DFT results

crystal; space group; case; theory; remark; result; observed
Rb2MoOCl5; I4mm; +2% biaxial strain in the (110) plane, other dimensions held; r2SCAN; -; "maximum site-projected spin moment 0.879 Bohr magnetons; energy relative to the unstrained structure 1.523 meV atom⁻¹; direction-averaged in-plane stress σ_ip (positive for tension) 0.552 GPa"; -
ordered CdS₀.₂₅Se₀.₇₅; C2/m; -; HSE06; -; calculated E_g^dir 0.548 eV; -
Fe₂Ni₃Pd₃; Pmmm; -; EAM (force field); -; K_0 153 GPa; -
InN₃W; Pmc2₁; (001) plane strained biaxially by +3%, remaining dimensions unchanged; PET-OMAD-S (machine-learned potential); -; "energy relative to the unstrained structure 24.71 meV atom⁻¹; direction-averaged in-plane stress σ_ip (positive for tension) 9.744 GPa"; -
GaN₆Sc₅; C2/m; +1% equibiaxial strain in (001); SCAN; -; harmonic mean of the directional hole effective masses 0.431 m0; -
AlB₅N₄P₂; R3; -1% equibiaxial strain in (0001); HSE06; -; lattice strain Δd/d_0 of the (0001) planes 0.570 %; -
V3Co7; C2/m; -0.5% biaxial strain in the (100) plane; r2SCAN; -; "cell parameter a 12.79 Å; b-axis lattice constant 3.480 Å; c-axis length 4.916 Å; density ρ 8.802 g/cm3; mean nearest-neighbour distance 2.415 Å; shortest center-to-vertex distance in the V coordination polyhedron 2.399 Å"; -
GeHfO₄; P4̄m2; -; PBEsol; without LO-TO splitting; top zone-centre optical mode 734 cm⁻¹; -
C₉H₈ClNO₃; P1̄; -; rVV10; -; conduction-band effective mass 3.10 m0; -
delafossite AgO₂Sc; -; -; r2SCAN; -; formation energy from the elements -2.51 eV/atom; -
Br₃Fe; R3̄; at 1 GPa; LDA; -; maximum site-projected spin moment 3.736 Bohr magnetons; Br3Fe (R-3) at ambient pressure: ordered moment = 4.9 μB (single crystal, for Fe, 4.8 K, single-crystal neutron diffraction)
BaCu₃O₄; Cmmm; ε_[001] = +2.25%, uniaxial; r2SCAN; doubtful; magnetic moment 0.12 μ_B/atom; -
Bi12TiO20; I23; -; MACE-MPA-0 (machine-learned potential); -; average volume per atom 16.8 Å³/atom; volume = 16.09 Å³/atom (293 K, diffraction)
Bi₂O₆Te; Cmce; at 9 GPa; LDA; -; calculated E_g^dir 1.701 eV; -
C₂₆H₁₂F₂N₂O₄; P2₁/c; at 0.5 GPa; HSE06+D3; -; "cell parameter a 15.61 Å; b-axis lattice constant 8.544 Å; c-axis length 6.892 Å; density ρ 1.657 g/cm3; mean nearest-neighbour distance 1.195 Å; shortest center-to-vertex distance in the H coordination polyhedron 1.081 Å"; C26H12F2N2O4 (P21/c): a = 16.538, b = 8.393, c = 7.205 Å (single crystal, 295 K, single-crystal X-ray diffraction, on the paper's own axes)
Al₆GaP₈Sc; P3m1; -; HSE06; -; average volume per atom 21.1 Å³/atom; -
Sn₄Ti₆Zr; R3̄m; -; r2SCAN; -; formation energy from the elements -0.44 eV/atom; -
Ag₂Rb₂Se₄Zr; C222; at 1 GPa; PBEsol; -; "harmonic mean of the directional hole effective masses 0.875 m0; median of the optical transition energies 4.723 eV"; -
Al₂C₂TaTi₃; Pmm2; -; MS0; -; formation energy from the elements -0.14 eV/atom; -
CoHfNiSi₃; R3m; -; r2SCAN; -; "cell parameter a 3.861 Å; c-axis length 20.04 Å; density ρ 7.322 g/cm3; mean nearest-neighbour distance 2.345 Å; shortest center-to-vertex distance in the Co coordination polyhedron 2.332 Å; longest Co–X distance (X = first-shell neighbor) 2.546 Å"; -
AlAsSSe3; P1; on the lattice of AlPSSe3; TASK; -; calculated E_gap 1.60 eV; -
Co5Al; P-62m; -; PBEsol; without LO-TO splitting; top zone-centre optical mode 366 cm⁻¹; -
MoAs2; Cmc21; +1% biaxial strain in the (001) plane; PBEsol; -; "mean density of states in a window of roughly ±0.2 eV centred on E_F 0.205 states/eV per atom; energy relative to the unstrained structure 2.999 meV atom⁻¹; direction-averaged in-plane stress σ_ip (positive for tension) 2.911 GPa"; -
Sc5Co4Sb; P4/mmm; spins ferromagnetic; PBEsol; -; "mean density of states in a window of roughly ±0.4 eV centred on E_F 0.562 states/eV per atom; electron spin polarization in an energy window around E_F 2.64 %; maximum site-projected spin moment 0.363 Bohr magnetons"; -
LiNbO3-type ZnGeO3; R3c; -; TPSSh; -; calculated E_gap 2.96 eV; -
AlAu₈Zn₂; C2/m; -; SOGGA11; -; mean density of states in a window of roughly ±0.4 eV centred on E_F 0.275 states/eV per atom; -
Ag₆O₇Si₂; P2/c; +3% strain along [010], no Poisson relaxation; GW (G0W0@PBEsol); -; "photon energy at which the absorption coefficient reaches 10 μm⁻¹ 2.669 eV; reflectance R at λ = 589 nm 17.10 %; n(589 nm) 2.403; Im(ñ) at 589 nm 0.119; n(193 nm) 2.026; Im(ñ) at 193 nm 0.836"; -
Cl₃CsMn; Pm3̄m; -3% equibiaxial strain in (001); PET-OMat-S (machine-learned potential); -; "energy relative to the unstrained structure 9.573 meV atom⁻¹; direction-averaged in-plane stress σ_ip (positive for tension) -1.978 GPa"; -
bcc Ag; -; -; r2SCAN; -; average volume per atom 17.4 Å³/atom; Ag (Fm-3m): volume = 17.05 Å³/atom (293 K, diffraction)
ordered Si₀.₅Ge₀.₅; P3m1; -; r2SCANh; -; average volume per atom 21.2 Å³/atom; -
Pd₂Ta₅V; P4̄m2; -; PBEsol; -; "mean density of states in a window of roughly ±0.2 eV centred on E_F 1.162 states/eV per atom; electron spin polarization in an energy window around E_F 6.47 %; maximum site-projected spin moment 0.205 Bohr magnetons"; -
Au₂CaSe₄; I4₁/a; at 1 GPa; PBEsol; -; average volume per atom 23.1 Å³/atom; -